Simulation summary

Sn2Pt3S2Se8 (space group #156), Te on the S site (next to 3 Pt), 1 in 6 | r²SCAN+D3(BJ) | cell parameter a: 3.745 angstrom | lattice constant c: 28.10 angstrom | avg. dopant–NN distance (3 neighbors): 2.642 angstrom | relative change in mean atomic volume: 1.512 %
Pt5PdAg2 (space group #12) | r²SCAN | cell parameter a: 5.538 angstrom | lattice parameter b: 5.538 angstrom | lattice constant c: 8.649 angstrom
SnSi9 (space group #8) | r²SCAN | cell parameter a: 6.797 angstrom | lattice parameter b: 19.64 angstrom | lattice constant c: 3.919 angstrom
zircon-type lanthanum vanadate | r²SCAN | cell parameter a: 7.467 angstrom | lattice constant c: 6.543 angstrom [measured: a = 7.457, c = 6.548 Å (powder)]